DFT-HSE06 gives SmGeO (space group R-3m) (remark: 4f levels left out) a computed least direct gap of 1.68 eV and a computed band gap with spin-orbit coupling of 1.29 eV.

r2SCAN+rVV10 predicts that K2GeTe4 (space group P21/c) has a formation energy of -0.7 eV/atom.

DFT-HSE06 gives Ga3V(NO2)4(NO3)16 (space group C2) a computed band gap of 2.7 eV.

DFT-r2SCAN gives a (010)-oriented surface of zirconium cadmium antimonide (ZrCd7Sb16) (space group C2) a surface energy of 0.3 J/m2.

DFT-r2SCAN gives the K-Mg-Al compound KMg3Al8 (space group P3m1) a net magnetic moment of 0.0 μB/atom.

r2SCAN+rVV10 gives K2(SeH)Br (space group P21/m) a volume of 29 Å³/atom.

DFT-r2SCAN predicts that α-TiO (space group C2/m) has a density of 4.95 g/cm³, a cohesive energy of 6.51 eV/atom and a states at Fermi level of 0.118 per eV per atom. When TiO (C2/m) is measured, the density is 4.93 g/cm³ (α, monoclinic, theoretical density). When TiO (phase not stated) is measured, the cohesive energy is 1238.8 kJ/mol, or 6.4197 eV per atom (enthalpy of atomisation at 298.15 K).

DFT-r2SCAN predicts that a neutral S vacancy in Ag2CdGeS4 (space group Pna21) (sulfur-rich environment) has a formation energy of 1.9 eV.

DFT-r2SCAN gives a (11-22)-oriented surface of Zr-Ga-Sn compound Zr5GaSn3 (space group P63/mcm) a surface energy of 1.6 J/m2.

DFT-r2SCAN predicts that a (32-51)-oriented surface of Pd-Pt-Cu compound Pd12PtCu6 (space group R-3) has a work function of 5.1 eV.

DFT (LDA) gives the Nd-Mg-Co compound Nd4Mg3Co2 (space group P2/m) (remark: 4f moments left out) a net magnetic moment of 0.0 μB/atom.

DFT-r2SCAN predicts that a (103)-oriented surface of ordered Mg0.25Cd0.25Zn0.5Te (space group I-4) has a surface energy of 0.5 J/m2.

DFT-r2SCAN predicts that a (011)-oriented surface of K-Au-In compound K3Au5In (space group Imma) has a surface energy of 0.5 J/m2.

r2SCAN+rVV10 gives K2GeTe5 (space group I4/mcm) a volume of 33 Å³/atom.

r2SCAN+rVV10 gives a neutral Sr vacancy in strontium bismuth iodide (Sr8Bi5I) (space group I-4) a change of the net moment by a vacancy of 0.00 μB.

r2SCAN+D4 gives GeSiS3 (space group P21/c) a bulk modulus of 19 GPa.

the study of a defect (r2SCAN, against HSE06's band edges) predicts that Pd on Y's site in Y2Ti3O9 (space group Pnma) has a defect's formation energy in mid-gap, under the growth that favours it of 1.58 eV.

r2SCAN+rVV10 gives the (116) surface of ZrTi2Ga5 (space group I4/mmm) a surface energy of 1.7 J/m2.

DFT-r2SCAN gives monoclinic Dy2O3 a density of 9.06 g/cm³ and an energy above competing phases of 27 meV/atom. When Dy2O3 (Ia-3) is measured, the density is 8300 kg/m³.

r2SCAN+rVV10 gives ullmannite-type PdSbSe a volume of 21 Å³/atom. Measurements on it find a volume of 21.08 Å³/atom (diffraction).

DFT-r2SCAN predicts that the Y-Ni-Al compound YNiAl5 (space group P4/mmm) has a formation energy of -0.5 eV/atom.

the study of adsorption in BEEF-vdW (on RPBE's structures) gives the (10-10) surface of Ta5Ga3B (space group P63/mcm) a spread of the adsorption energy of H over BEEF-vdW's ensemble of 0.05 eV.

DFT-PBEsol gives the (100) surface of TiVC (space group I-42d) a work function of 3.6 eV.

derived from HSE06, and from the study of doping limits (r2SCAN+rVV10, against HSE06's band edges) gives CdIn4As4Se (space group R3m) a span between the two doping limits of 0.88 eV.

BEEF-vdW, on RPBE's structures predicts that a (11-20)-oriented surface of molybdenum nickel silicide (Mo2Ni3Si) (space group P63/mmc) has an adsorption energy of OH by BEEF-vdW of -1.17 eV, an adsorption energy of Cl by BEEF-vdW of -2.00 eV and an adsorption energy of Cl less that of OH by BEEF-vdW of -0.83 eV.

DFT-r2SCAN gives LaBiO2I2 (space group P4mm) an electronic permittivity by r2SCAN of 5.85.

DFT-HSE06 predicts that zinc-blende GaSb (space group F-43m) has a computed least direct gap of 0.75 eV, a computed band gap with spin-orbit coupling of 0.51 eV, a density of 5.50 g/cm³ and an energy above competing phases of -252 meV/atom. As measured, it has a band gap of 0.7 eV (sphalerite), a band gap of 0.75 eV (zincblende, 300 K) and a density of 5.6137 g/cm³ (single crystal, 298 K).

r2SCAN+U predicts that Y24Cu7CoO48 (space group P-1) has a density of 5.49 g/cm³ and an energy above competing phases of 35 meV/atom.

the study of adsorption in HSE06 (starting from r2SCAN's structures) gives the (010) surface of Cs2Ag2ZrTe4 (space group C222) an adsorption energy of CO by HSE06 of 0.00 eV.

r2SCAN+rVV10 gives Rh3SbTe (space group Cmcm) (remark: the magnetic order is undecided) a largest atomic moment of 0.12 μB, a magnetisation of 0.04 T, a size of the spin polarisation at Fermi level of 22 % and a lead of parallel spins over the best other order of 1 meV per magnetic atom.

r2SCAN+rVV10 gives the Pd-Au compound Pd5Au7 (space group C2/m) a shear modulus of 47 GPa and a Young's modulus of 129 GPa.

r2SCAN+rVV10 gives a (121)-oriented surface of Mg-Ni-Ir compound MgNiIr (space group Imma) a surface energy of 2.2 J/m2.